* rhombohedral Hf3Si2N6 in R-3m: r²SCAN modulus of rigidity 161 GPa, tensile modulus 404 GPa
* monoclinic LuY2CuO6 in P2/c: r²SCAN modulus of rigidity 71 GPa, tensile modulus 186 GPa
* tetragonal CsSc2Sb2 in I4/mmm: r²SCAN+rVV10 modulus of rigidity 13 GPa, tensile modulus 32 GPa
* GeSi5 in Pbam: r²SCAN+rVV10 modulus of rigidity 61 GPa, tensile modulus 149 GPa
* monoclinic La2TiN3 in C2/c: r²SCAN modulus of rigidity 59 GPa, tensile modulus 154 GPa
* orthorhombic NaBaPd in Pnma: r²SCAN modulus of rigidity 13 GPa, tensile modulus 33 GPa
* hexagonal Ni3In2Bi in P6/mmm: r²SCAN modulus of rigidity 39 GPa, tensile modulus 105 GPa
* orthorhombic Cs3Mo5RuSb3Se3 in Amm2: r²SCAN+rVV10 modulus of rigidity 17 GPa, tensile modulus 43 GPa
* CuAu-ordered CuAlSe2 in P-4m2: r²SCAN+rVV10 modulus of rigidity 30 GPa, tensile modulus 80 GPa
* monoclinic PtSi2 in P2_1/c: r²SCAN modulus of rigidity 79 GPa, tensile modulus 201 GPa
* rutile-type SiO2: r²SCAN modulus of rigidity 226 GPa, tensile modulus 547 GPa [observed: shear modulus = 220 GPa (stishovite, 298 K, Voigt-Reuss-Hill average), Young's modulus = 531 GPa (ultrasonic sound velocities)]
* V7S13 in P-1: r²SCAN+rVV10 modulus of rigidity 36 GPa, tensile modulus 88 GPa
* MgC2 in P42/mnm: r²SCAN modulus of rigidity 29 GPa, tensile modulus 78 GPa
* NiSe2O7 in P-1: r²SCAN+U+rVV10 modulus of rigidity 23 GPa, tensile modulus 60 GPa
* tetragonal Hf3Zr4Pd4 in P4/nmm: GGA-PBEsol modulus of rigidity 58 GPa, tensile modulus 153 GPa
* MnRuRh2GaSi in P3m1: r²SCAN modulus of rigidity 102 GPa, tensile modulus 265 GPa
* tetragonal Pt3Ga5 in I4/m: r²SCAN modulus of rigidity 35 GPa, tensile modulus 97 GPa
* CrB-type YSi in Cmcm: r²SCAN+rVV10 modulus of rigidity 71 GPa, tensile modulus 171 GPa
* tetragonal NaBa2La5Zn18Si6 in P4/mmm: r²SCAN+rVV10 modulus of rigidity 27 GPa, tensile modulus 67 GPa
* tetragonal ordered Ga0.25Al0.75Sb0.5As0.5 in P-4m2: r²SCAN+rVV10 modulus of rigidity 38 GPa, tensile modulus 96 GPa
* WRe3C2 in P-6m2: r²SCAN modulus of rigidity 271 GPa, tensile modulus 666 GPa
* hexagonal ordered Rb0.5Na0.5HoO2 in P-6m2: r²SCAN modulus of rigidity 44 GPa, tensile modulus 114 GPa
* 1T-TiSe2 in P-3m1: r²SCAN+D4 modulus of rigidity 23 GPa, tensile modulus 56 GPa
* MnTa(PO4)3 in R-3: r²SCAN+U modulus of rigidity 53 GPa, tensile modulus 124 GPa